First-principles data

GGA-PBEsol predicts that rhombohedral trisilver arsenate (Ag3AsO4) in R3c, no. 161 has a calculated Eg^dir of 0.379 eV. In the lab, Ag3AsO4 (P-43n) shows a band gap of 1.6 eV (powder).

HSE predicts that trigonal Ca2SnS3 in P-3m1, no. 164 has a calculated Eg^dir of 2.279 eV.

HSE predicts that trigonal Ga4P2AsSb in P3m1, no. 156 (-1% [1-100] uniaxial strain) has a calculated Eg^dir of 0.270 eV.

HSE predicts that L-Mg2NF has a calculated Eg^dir of 3.658 eV.

HSE predicts that rhombohedral RbTlPb2Cl6 in R3, no. 146 has a calculated Eg^dir of 3.701 eV.

DFT-LDA predicts that tetragonal B3N2P in I-4m2, no. 119 (+4.5% [100] uniaxial strain) has a calculated Eg^dir of 1.258 eV.

HSE predicts that NaAlAsH in P63mc (at 12 GPa) has a calculated Eg^dir of 3.697 eV.

HSE predicts that Cs2NaGaI4 in P2/m has a calculated Eg^dir of 3.965 eV and a hole effective mass mh* harmonically averaged over directions of 1.085 m0.

SCAN predicts that monoclinic In2Hf2O7 in C2/m, no. 12 has a calculated Eg^dir of 3.153 eV.

HSE predicts that Ag2HgGeSe4 in I-42m has a calculated Eg^dir of 0.540 eV and a hole effective mass mh* harmonically averaged over directions of 0.175 m0.

GW (G₀W₀@HSE06) gives orthorhombic RbCa2TaO5 in Immm, no. 71 a calculated Eg^dir of 5.777 eV.

r²SCANh predicts that Al2NP in P3m1 (-0.5% biaxial strain in the (0001) plane) has a calculated Eg^dir of 0.682 eV.

rev-vdW-DF2 gives rhombohedral gallium monotelluride (GaTe) in R-3m, no. 166 (+1.5% [11-20] uniaxial strain, lateral dimensions fixed) (remark: doubtful: the gap is so narrow that the bands may be crossed or inverted) a calculated Eg^dir of 0.233 eV. When GaTe (P63/mmc) is measured, the smallest direct gap is 1.45 eV (film, optical transmission).

AM05 gives Be4Te3Se in Amm2 (+2% biaxial strain in the (010) plane) a calculated Eg^dir of 1.709 eV.

HSE12 predicts that HfPtS2Se2 in P-3m1 has a calculated Eg^dir of 2.041 eV.

AM05 gives monoclinic Ba2BiNbO6 in C2/m, no. 12 (+1.6% [001] uniaxial strain) a calculated Eg^dir of 2.035 eV. As measured, Ba2BiNbO6 (double perovskite, R-3) has a smallest direct gap of 3.24 eV (film, UV-vis transmission and reflection).

GGA-PBEsol predicts that CaInAlTe4 in P4/nbm has a calculated Eg^dir of 0.702 eV.

HISS predicts that monoclinic CaCdAl8O14 in C2, no. 5 (+1.5% [010] uniaxial strain, lateral dimensions fixed) has a calculated Eg^dir of 6.025 eV.

DD-PBE0 predicts that trigonal CaBe5P4 in P-3m1, no. 164 has a calculated Eg^dir of 2.002 eV.

HSE predicts that orthorhombic ScZnRhO4 in Imma, no. 74 has a calculated Eg^dir of 2.651 eV.

SG4 predicts that rhombohedral InGa5ScP7 in R3m, no. 160 has a calculated Eg^dir of 1.168 eV.

HSE predicts that CuAu-I ordered InGaAs2 in P-4m2 has a calculated Eg^dir of 0.682 eV. As measured, Ga0.5In0.5As (alloy, F-43m) has a band gap of 0.81 eV.

HISS+SOC gives LaGaSe2 in P21 (at 1 GPa) a calculated Eg^dir of 1.512 eV.

HSE gives hexagonal Fr6Se2IBr in P-6m2, no. 187 ((0001) in-plane biaxial strain of +2%) a calculated Eg^dir of 1.974 eV.

GGA-PBEsol gives trigonal MgPbZnSe3 in P3m1, no. 156 (lattice fixed to that of MgHgZnSe3) a calculated Eg^dir of 1.133 eV.

r²SCAN gives orthorhombic Al3P2As in C222, no. 21 a calculated Eg^dir of 1.841 eV.

GW (G₀W₀@HSE06) predicts that orthorhombic GaAl3N4 in Amm2, no. 38 (+2% [100] uniaxial strain) has a calculated Eg^dir of 4.901 eV. Experimentally, Al0.75Ga0.25N (alloy, wurtzite, P63mc) has a band gap of 5.25 eV (film, 300 K, deep-UV photoluminescence).

HSE gives tetragonal Al4P3As in P-4m2, no. 115 (+1.6% [100] uniaxial strain, lateral dimensions fixed) a calculated Eg^dir of 2.136 eV.

HSE predicts that trigonal SrPtWO6 in P312, no. 149 (lattice fixed to that of BaPtWO6) has a calculated Eg^dir of 3.425 eV.

r²SCAN+D3(BJ) predicts that TiPt2S2Se4 in P3m1 (-1.5% biaxial strain in the (0001) plane) (remark: doubtful: the gap is so narrow that the bands may be crossed or inverted) has a calculated Eg^dir of 0.261 eV.

DD-r²SCANH gives monoclinic Ca5B3O9F in Cm, no. 8 a calculated Eg^dir of 8.059 eV.

PBE0 gives wurtzite cadmium monoxide in P63mc, no. 186 (+1% [1-100] uniaxial strain) a calculated Eg^dir of 1.756 eV. In the lab, unstrained CdO (Fm-3m) shows a smallest direct gap of 2.3 eV (approximate).